At the DFT (PBEsol) level, the (11-20) surface of Al2NP in R3m (8.6 Å film) shows an electron affinity of 4.4 eV.
According to DFT (PBEsol), the (100) facet of Si3C in No. 31 (5.0 Å thick film) has a density of states within about 0.2 eV of the Fermi level of 0.183 states/eV per atom.
According to DFT-LDA, the (010) surface of demicheleite-(I) (BiSI) in Pnma (8.3 Å film) has an electron affinity of 4.4 eV. In experiments on BiSI (Pnma), the electron affinity is 4.3 eV (film, nanostructure, UPS ionisation energy minus optical gap).
According to DFT (PBE), In2Ga6P6AsSb in No. 8 has a density of 4.527 g/cm³, a mean distance to the nearest neighbour of 2.432 Å, a lattice constant a of 26.64 Å, a lattice constant b of 4.056 Å, a lattice constant c of 7.029 Å and a β of the conventional cell of 95.34 °.
At the PBE+D3(BJ) level, a substitutional antimony impurity at the bismuth site (next to 6 Se) in laitakarite (Bi4Se3) (1-in-16 replacement) shows a lattice constant a of 4.270 Å, a lattice constant c of 39.33 Å, a mean distance from the doped site to its 6 nearest neighbours of 2.933 Å and a change in volume per atom of -0.582 %.
At the DFT (PBE) level, CdMgO2 in No. 156 shows a lattice constant a of 3.439 Å and a lattice constant c of 5.679 Å.
According to DFT (PBE), Pb3SeTe2 in Immm has a calculated smallest direct gap of 0.531 eV.
At the DFT (PBE) level, lithium indium ditelluride in No. 140 (remark: doubtful: it includes the strain energy of another functional's geometry) shows a formation energy of -0.5 eV/atom.
According to DFT-LDA, Al3B3N3Sb2P in No. 189 (remark: doubtful: it includes the strain energy of another functional's geometry) has a formation energy of -0.2 eV/atom.
According to r2SCAN meta-GGA, the (100) surface of D022 TaAl3 in I4/mmm (3.8 Å film) (remark: doubtful) has a density of states within about 0.2 eV of the Fermi level of 0.853 states/eV per atom.
At the DFT-LDA level, TaWMoP3 in No. 156 shows a lattice constant a of 3.221 Å and a lattice constant c of 9.657 Å.
At the HSE06 hybrid DFT level, GeBi2Te4 in No. 160 shows a calculated band gap of 0.4 eV. Measurements on GeBi2Te4 (trigonal, R-3m) find a band gap of 0.19 eV.